LaRh6Ge3As in P-6m2 by HSE06 hybrid DFT → density of states N(E) averaged over approximately E$_{F}$ ± 0.4 eV 0.260 states/eV per atom
LiTlPb$_{2}$O$_{6}$ (lithium thallium lead oxide) in #146, In$_\text{Pb}$ center (site 2 of 2), 1 in 8 by r2SCAN meta-GGA → total spin magnetic moment of the cell 1 μB, largest atomic spin magnetic moment 0.166 μB
KAg$_{3}$Te$_{2}$ (potassium silver telluride) in #12, (110) surface, 8.6 Å film by DFT (PBEsol) → CBM depth below vacuum 3.15 eV
Y-Pd-Ag-Al compound Y$_{2}$Pd$_{3}$AgAl$_{4}$ in #21, In$_\text{Pd}$ center (4-fold site), 1 in 9 by r2SCAN meta-GGA → substitution energy E$_{sub}$ 0.81 eV
LaVO4 in I41/a, neutral La vacancy, 48-atom cell by r2SCAN meta-GGA → average outward displacement of the defect's nearest neighbors 0.113 Å, largest atomic shift in the host crystal 0.394 Å
TlCl$_{2}$Br in #8, 2D sheet, 2 layers by DFT-LDA (remark: doubtful) → CBM depth below vacuum 5.62 eV
tetragonal SrTiO3 in I4/mcm, neutral H interstitial, 40-atom cell by HSE06 hybrid DFT (remark: doubtful) → computed maximum bandgap in the neighbourhood of the Fermi energy 3.340 eV, computed energy gap between occupied and unoccupied states 0.000 eV, total spin magnetic moment of the cell 0.000 μB, largest atomic spin magnetic moment 0.054 μB [expt.: undoped SrTiO3 (perovskite, I4/mcm): band gap 3.26 eV (single crystal, 3 K, optical absorption)]
Ba$_{2}$CN$_{2}$Br$_{2}$ in #12 by HSE06 hybrid DFT → cell parameter a 10.30 Å, b 4.664 Å, lattice parameter c 7.904 Å, ρ 4.174 g/cm³, average nearest-neighbor distance 2.267 Å, β (conventional cell) 96.26 deg
Ba-Y-Ru compound BaY$_{3}$Ru in #51, (001) surface, 19.9 Å film by DFT (PBEsol) → surface energy γ 0.64 J/m²
TiMoCu in P4/nmm by DFT (PBEsol) → density of states N(E) averaged over approximately E$_{F}$ ± 0.2 eV 0.518 states/eV per atom, Hill shear modulus 86.95 GPa, VRH Young's modulus 226.0 GPa, elastic tensor component C$_{11}$ 309.3 GPa, elastic tensor component C$_{12}$ 141.4 GPa, elastic tensor component C$_{13}$ 120.2 GPa
Ca-Mg-Ga compound Ca$_{6}$MgGa in #139, Ca$_\text{i}^{0}$ center, 32-atom cell, from the pure elements by r2SCAN meta-GGA (remark: doubtful: a label or description may not fit the structure that was computed) → ΔE$_{f}$ 0.99 eV
SrSn$_{2}$Ge$_{2}$ (strontium tin germanide) in #164, (11$\bar{2}$0) surface, 9.6 Å film by r2SCAN meta-GGA → density of states N(E) averaged over approximately E$_{F}$ ± 0.2 eV 0.533 states/eV per atom
Ru$_{3}$PtGeSi$_{3}$ in #99, (110) surface, 6.3 Å film by HSE06 hybrid DFT (remark: doubtful: it includes the strain energy of another functional's geometry) → surface energy γ 1.13 J/m²
Sr2ZnNAs in P21/m, (010) surface, 6.0 Å film by DFT (PBEsol) → computed electronic band gap 0.72 eV
Sc$_{2}$Al$_{3}$Si$_{2}$ (scandium aluminum silicide) in #12 by SevenNet-0 (machine-learned potential) → mean atomic volume 17.3 A^3/atom
InSnSe$_{3}$ (indium tin selenide) in #2, (001) surface, 14.4 Å film by HSE06 hybrid DFT (remark: doubtful: it includes the strain energy of another functional's geometry) → surface energy γ 0.28 J/m²
ordered NaInAs$_{0.5}$P$_{0.5}$ in #2 by r2SCAN meta-GGA → mean atomic volume 26.1 A^3/atom
Zn3AsCl3 in Pm, Sn substituting for As, 1 in 4 by HSE06 hybrid DFT (remark: doubtful: a hybrid seldom loses a moment, so this one has probably kept a false state from its start) → computed maximum bandgap in the neighbourhood of the Fermi energy 1.062 eV, computed energy gap between occupied and unoccupied states 0.000 eV, total spin magnetic moment of the cell 0.000 μB, largest atomic spin magnetic moment 0.000 μB
VNbO$_{4}$ (vanadium niobium oxide) in #51 by r2SCAN meta-GGA → net spin moment 0.33 μB per atom
O3-LiMoO$_{2}$, (10$\bar{1}$0) surface, 5.6 Å film by DFT (PBEsol) → computed electronic band gap 0.00 eV
ordered CdS$_{0.6}$Se$_{0.2}$Te$_{0.2}$ in #44, (010) surface, 4.3 Å film by DFT (PBEsol) → surface energy γ 0.30 J/m²
SbSe$_{2}$, V$_\text{Se}^{0}$ center in a sheet, 48-atom cell by r2SCAN meta-GGA → work function Φ 5.38 eV
Mo-Rh-Co-Ni compound Mo$_{2}$Rh$_{4}$CoNi in #46 by r2SCAN meta-GGA → net spin moment 0.21 μB per atom
ordered In$_{0.4}$Ga$_{0.2}$Al$_{0.4}$As in #5, (100) surface, 9.2 Å film by optB88-vdW → CBM depth below vacuum 3.74 eV